Calculated properties

r²SCAN+rVV10 shifted to the HSE06 gap gives Rb2Cd3Br8 in C2/m a refractive index n (λ → ∞) of 1.80, an ε_∞ of 3.24, a RI at 589 nm of 1.84, an optical anisotropy Δn in the long-wavelength limit of 0.012, a birefringence at 589 nm of 0.016 and an Abbe number (ν_d) of 27. r²SCAN+rVV10 shifted to the HSE06 gap predicts that Cs₂K₂OBr₂ in I4/mmm has a refractive index n (λ → ∞) of 1.67, an ε_∞ of 2.80, a RI at 589 nm of 1.72, an optical anisotropy Δn in the long-wavelength limit of 0.104, a birefringence at 589 nm of 0.141 and an E_onset (direct absorption, α = 1/μm) of 2.69 eV. r²SCAN+rVV10 shifted to the HSE06 gap gives Sr₆As₂PCl₃ in C2/m a refractive index n (λ → ∞) of 2.30, an ε_∞ of 5.27, a RI at 589 nm of 2.69, an optical anisotropy Δn in the long-wavelength limit of 0.018, a birefringence at 589 nm of 0.216 and an E_onset (direct absorption, α = 1/μm) of 2.17 eV. r²SCAN shifted to the HSE06 gap gives GeNb2O6 in Cc a refractive index n (λ → ∞) of 2.37, an ε_∞ of 5.62, a RI at 589 nm of 2.52, an optical anisotropy Δn in the long-wavelength limit of 0.138, a birefringence at 589 nm of 0.215 and an E_onset (direct absorption, α = 1/μm) of 2.75 eV. r²SCAN+U shifted to the HSE06 gap predicts that AgMo₃O₆(PO₄)₂ in P2₁/m has a refractive index n (λ → ∞) of 2.14, an ε_∞ of 4.58, a RI at 589 nm of 2.34, an optical anisotropy Δn in the long-wavelength limit of 0.183, a birefringence at 589 nm of 0.389 and an E_onset (direct absorption, α = 1/μm) of 2.35 eV. r²SCAN+rVV10 shifted to the HSE06 gap gives TlCdTeCl in P3m1 a refractive index n (λ → ∞) of 2.44, an ε_∞ of 5.96, a RI at 589 nm of 2.71, an optical anisotropy Δn in the long-wavelength limit of 0.228, a birefringence at 589 nm of 0.376 and an E_onset (direct absorption, α = 1/μm) of 2.52 eV. r²SCAN shifted to the HSE06 gap gives Ca₂PaPuO₈ (calcium protactinium plutonium oxide) in Cmmm a refractive index n (λ → ∞) of 2.11, an ε_∞ of 4.46, a RI at 589 nm of 2.22, an optical anisotropy Δn in the long-wavelength limit of 0.314, a birefringence at 589 nm of 0.390 and an E_onset (direct absorption, α = 1/μm) of 2.73 eV. r²SCAN+rVV10 shifted to the HSE06 gap predicts that RbCaTaS4 in P21/m has a refractive index n (λ → ∞) of 2.16, an ε_∞ of 4.66, a RI at 589 nm of 2.27, an optical anisotropy Δn in the long-wavelength limit of 0.075, a birefringence at 589 nm of 0.094 and an Abbe number (ν_d) of 13. r²SCAN shifted to the HSE06 gap predicts that Cu₂CdSiS₄ in I-42m has a refractive index n (λ → ∞) of 2.49, an ε_∞ of 6.22, a RI at 589 nm of 2.66, an optical anisotropy Δn in the long-wavelength limit of 0.011, a birefringence at 589 nm of 0.018 and an E_onset (direct absorption, α = 1/μm) of 2.40 eV. r²SCAN shifted to the HSE06 gap predicts that wurtzite gallium monoarsenide in P6₃mc has a refractive index n (λ → ∞) of 3.20, an ε_∞ of 10.3, a RI at 589 nm of 3.59, an optical anisotropy Δn in the long-wavelength limit of 0.044, a birefringence at 589 nm of 0.098 and an E_onset (direct absorption, α = 1/μm) of 1.47 eV. As measured, GaAs (F-43m) has a refractive index of 3.3 (below the gap) and an electronic permittivity of 10.88. r²SCAN shifted to the HSE06 gap predicts that CaHf₇O₁₅ (calcium hafnium oxide) in P1 has a refractive index n (λ → ∞) of 2.05, an ε_∞ of 4.21, a RI at 589 nm of 2.08, an optical anisotropy Δn in the long-wavelength limit of 0.020, a birefringence at 589 nm of 0.021 and an Abbe number (ν_d) of 48. r²SCAN+rVV10 shifted to the HSE06 gap gives C₁₂H₈CoN₄O₂ in P2₁/c a refractive index n (λ → ∞) of 1.84, an ε_∞ of 3.38, a RI at 589 nm of 1.91, an optical anisotropy Δn in the long-wavelength limit of 0.298, a birefringence at 589 nm of 0.327 and an Abbe number (ν_d) of 14. r²SCAN shifted to the HSE06 gap + spin-orbit coupling predicts that bismuth sulphate in C2/c has a refractive index n (λ → ∞) of 1.79, an ε_∞ of 3.20, a RI at 589 nm of 1.83, an optical anisotropy Δn in the long-wavelength limit of 0.024, a birefringence at 589 nm of 0.027 and an Abbe number (ν_d) of 30. r²SCAN+rVV10 shifted to the HSE06 gap predicts that chalcopyrite MgSnSb₂ has a refractive index n (λ → ∞) of 3.42, an ε_∞ of 11.7, a RI at 589 nm of 3.66, an optical anisotropy Δn in the long-wavelength limit of 0.049, a birefringence at 589 nm of 0.300 and an E_onset (direct absorption, α = 1/μm) of 1.14 eV. r²SCAN+U shifted to the HSE06 gap gives cobalt gallate in Imma a refractive index n (λ → ∞) of 1.95, an ε_∞ of 3.80, a RI at 589 nm of 1.99, an optical anisotropy Δn in the long-wavelength limit of 0.020, a birefringence at 589 nm of 0.024 and an E_onset (direct absorption, α = 1/μm) of 3.91 eV. When CoGa2O4 (spinel, Fd-3m) is measured, the refractive index is 1.999 (single crystal, at 600 nm, ellipsometry). r²SCAN+U shifted to the HSE06 gap predicts that Tl₂ZnVF₆ (thallium zinc vanadium fluoride) in Fm-3m has a refractive index n (λ → ∞) of 1.81, an ε_∞ of 3.28, a RI at 589 nm of 1.85, an E_onset (direct absorption, α = 1/μm) of 3.94 eV, a calculated energy difference ΔE (absorption onset minus band gap) of 1.47 eV and an E_onset (direct absorption, α = 10/μm) of 5.54 eV.